CaCo2As2 (I4/mmm): calculated and measured properties

Plasma energy: calculated: r2SCAN 4.18 eV | lab: 3.22 eV (single crystal, in the basal plane, 300 K, ab-plane reflectance)
Lattice constant c: calculated: r2SCAN 10.1 Å; PBEsol 10.1 Å; PBE 10.27 Å | lab: 10.273 Å (ThCr2Si2-type collapsed tetragonal, x-ray diffraction)